Simulation summary

Compound & Space group & Case & Theory & Remark & Result & lab value \\
\hline
WMoO$_6$ & P4mm & -1% equibiaxial strain in (001) & DFT (PBEsol) & - & elastic strain energy 3.612 meV atom⁻¹; ⟨σ$_∥$⟩ (tension positive) -3.987 GPa & - \\
PtCoGeSi & Pmn21 & - & r2SCAN meta-GGA & - & density of states within about 0.2 eV of the Fermi energy 0.218 states/eV per atom & - \\
PbSnBr$_4$ & - & nanosheet & PET-OMat-S (machine-learned potential) & - & average in-plane Young's modulus of the sheet 14.48 N/m & - \\
Ca$_3$Ag$_3$P$_2$Sb & P$\bar{6}$ & - & PET-OMat-S (machine-learned potential) & - & elastic stiffness coefficient c$_{44}$ 34.64 GPa; ν$_H$ 0.263; aggregate compressional wave velocity V$_P$ 4.392 km/s; polycrystalline shear wave velocity 2.491 km/s; Debye temperature (elastic) 294.5 K & - \\
alpha-cristobalite-like CO2 & P41212 & - & DFT (PBE) & doubtful; without LO-TO splitting & highest-frequency Γ mode without LO–TO splitting 1218 1/cm & CO2 (alpha-CO2 (cubic), Pa-3): highest zone-centre phonon 2344 cm⁻¹ (film, 65 K, infrared transmission spectroscopy) \\
Li$_2$Ta$_4$O$_{11}$ & R$\bar{3}$c & - & HSE06 hybrid DFT & - & calculated direct band gap 5.090 eV & - \\
KV$_8$O$_{13}$ & P1 & - & PBE+U & - & largest local magnetic moment (spin contribution) 1.870 Bohr magnetons & - \\
monoclinic indium(II) selenide & - & +2.25% equibiaxial strain in (010) & PBE+D3 & doubtful: it relaxed to a cell whose proportions differ from the given one's by over 8%; without LO-TO splitting & highest-frequency Γ mode without LO–TO splitting 207 1/cm & unstrained InSe (gamma (layered), R3m): highest zone-centre phonon 227 cm⁻¹ (Raman) \\
ScBa$_2$TaO$_6$ & Pmm2 & - & DFT (PBEsol) & doubtful: it includes the strain energy of another functional's geometry & heat of formation -3.20 eV/atom & - \\
InGa$_5$N$_6$ & R3 & +0.8% equibiaxial strain in (11$\bar{2}$0) & HSE06@PBE & - & calculated E$_g$ 2.20 eV & - \\
Mg2ZnO3 & C2/m & -1% biaxial strain in the (010) plane & DFT (PBEsol) & - & harmonic average of the effective mass of holes over crystal directions 1.323 m₀; elastic strain energy 2.474 meV atom⁻¹; ⟨σ$_∥$⟩ (tension positive) -3.656 GPa & - \\
FeCoNi$_2$ & Fm$\bar{3}$m & - & MACE-MPA-0 (machine-learned potential) & - & average volume per atom 11.4 Å³ per atom & - \\
SiSn & Pm$\bar{3}$m & - & DFT (PBEsol) & - & density of states within about 0.2 eV of the Fermi energy 0.522 states/eV per atom; mean Fermi velocity ⟨v$_F$⟩ 14.76 10⁵ m/s; energy relative to the R$\bar{3}$m phase 146.3 meV atom⁻¹ & - \\
TaWCo$_4$ & P$\bar{3}$m1 & - & DFT (PBE) & - & average volume per atom 12.3 Å³ per atom & - \\
Pt$_2$S$_2$SeTe & Cm & [010] axis strained uniaxially by -2% & PBE+D3(BJ) & - & maximum distance from S to its first-shell neighbors 2.494 angstrom; average transverse strain 0.865 % & - \\
Cr$_2$SnO$_6$ & Aea2 & - & PBE+U & - & average volume per atom 10.1 Å³ per atom & - \\
Pb$_3$ZnS$_4$ & R$\bar{3}$m & P = 2 GPa & DFT (PBEsol) & - & lattice constant a 3.958 angstrom; unit-cell parameter c 39.49 angstrom; calculated density 7.579 g/cc; mean nearest-neighbour distance 2.780 angstrom; d$_{min}$(Pb–first shell) 2.885 angstrom; maximum distance from Pb to its first-shell neighbors 2.912 angstrom & - \\
Sc2InAlN4 & P2/m & - & DFT-LDA & - & Debye temperature (elastic) 741.4 K & - \\
Cs$_6$ZnSnS$_6$ & Cm & - & PET-MAD-S 1.6 (machine-learned potential) & - & Voigt–Reuss–Hill shear modulus 6.69 GPa; Young's modulus (Voigt–Reuss–Hill average) 17.80 GPa & - \\
Cd2Zn2Se2TeS & P31m & - & Stillinger-Weber (force field) & - & Voigt–Reuss–Hill shear modulus 32.04 GPa; Young's modulus (Voigt–Reuss–Hill average) 82.49 GPa; highest Γ-point phonon frequency of the simulation cell 411.3 1/cm; relative energy vs. P3m1 ordering -12.96 meV atom⁻¹ & - \\
LiAgB$_2$ & P$\bar{6}$m2 & P = 6 GPa & RPBE+D3 & - & average volume per atom 10.9 Å³ per atom & - \\
barium nitridoborate & P2$_1$2$_1$2$_1$ & - & DFT (PBEsol) & - & heat of formation -1.09 eV/atom & - \\
rock-salt tantalum(IV) carbide & - & +2% strain along [111], no Poisson relaxation & DFT (PBE) & - & density of states within about 0.2 eV of the Fermi energy 0.329 states/eV per atom; mean Fermi velocity ⟨v$_F$⟩ 9.224 10⁵ m/s; elastic strain energy 6.684 meV atom⁻¹; uniaxial stress σ (positive in tension) 10.40 GPa & - \\
calcium wolframate & I4$_1$/a & -3% equibiaxial strain in (001) & DFT (PBE) & - & out-of-plane strain ε$_⊥$ for the (001) orientation 2.542 % & - \\
LiPtAuGa & F-43m & - & PET-OMAD-S (machine-learned potential) & - & elastic stiffness coefficient c$_{11}$ 120.0 GPa; elastic stiffness coefficient c$_{12}$ 134.2 GPa; elastic stiffness coefficient c$_{44}$ 39.68 GPa & - \\
Sc5AlN6 & C2/m & - & LDA (VWN) & doubtful: the gap is so narrow that the bands may be crossed or inverted & calculated direct band gap 0.333 eV & - \\
Y$_4$AsO$_4$Cl & P2/m & +1% strain along [010], no Poisson relaxation & DFT (PBE) & - & electron band mass 0.71 m₀ & - \\
Sr2RuSnO6 & I4/m & at 2.5 GPa & optB88-vdW & - & net magnetization 0.20 Bohr magnetons per atom & - \\
GaCrO$_3$ & R3c & - & DFT (PBE) & - & calculated density 5.625 g/cc; mean nearest-neighbour distance 1.953 angstrom; lattice constant a 5.053 angstrom; unit-cell parameter c 13.60 angstrom; avg. NN distance at the Ga site (6 neighbors) 2.036 angstrom & - \\
Mo & Im-3m & - & WC & - & density of states within about 0.2 eV of the Fermi energy 0.623 states/eV per atom; mean Fermi velocity ⟨v$_F$⟩ 7.968 10⁵ m/s & - \\
Ca$_3$NiReSe$_7$ & I4mm & - & PET-OMat-S (machine-learned potential) & - & lowest zone-center optical phonon frequency (negative if imaginary) -75.02 1/cm & - \\
W3SnSe5Te3 & Pm & - & PBE+D3(BJ) & - & calculated density 8.615 g/cc; mean nearest-neighbour distance 2.608 angstrom; lattice constant a 6.270 angstrom; lattice parameter b 3.450 angstrom; unit-cell parameter c 12.90 angstrom; conventional-cell β 90.02 ° & - \\